Simulation summary

compound & space group & case & theory & remark & result & experiment \\
\hline
hexagonal Zr$_3$IrNi$_2$Zn$_3$ & P-62m & - & r2SCAN & - & cell volume per atom 16 A^3/atom & - \\
rock-salt calcium oxide & Fm-3m & - & r2SCAN & - & cell volume per atom 14 A^3/atom & volume 13.94 Å³/atom (298 K, diffraction) \\
Ir$_{3}$Ru$_{3}$MoTa & P-6m2 & - & r2SCAN+D3(BJ) & - & cell volume per atom 14 A^3/atom & - \\
Ta4NiCo & I422 & +0.5% uniaxial strain along [001] & PBEsol+DMFT & - & maximum dynamically screened moment of a d shell in the paramagnetic state 0.073 Bohr magnetons; largest equal-time local magnetic moment of any d shell 1.442 Bohr magnetons; quasi-particle mass in units of the bare band mass 1.056 & - \\
orthorhombic In$_3$Ga$_2$AlAs$_6$ & C222 & - & GW (G₀W₀@r2SCAN) & - & calculated bandgap 0.9 eV & - \\
orthorhombic BaPb$_3$S$_4$ & Cmmm & +1.6% uniaxial strain along [010], other dimensions held & r2SCAN & - & average nearest-neighbour interatomic distance 3.031 Å; minimum first-shell coordination distance d$_{min}$ of Pb 2.993 Å; longest Pb–X distance (X = first-shell neighbor) 3.092 Å & - \\
monoclinic Cs$_3$BS$_2$O & Pm & - & r2SCAN+D3(BJ) & doubtful: the cell and its end members may not have kept one structure & alloy formation enthalpy from the P63/m parent compounds Cs$_3$BO$_3$ and Cs$_3$BS$_3$ 3.440 meV atom⁻¹ & - \\
monoclinic Pb$_3$WO$_6$ & C2/m & - & HSEsol & - & polycrystalline transverse sound velocity 1.704 km/s; Debye temperature from elastic wave velocities 230.7 K & - \\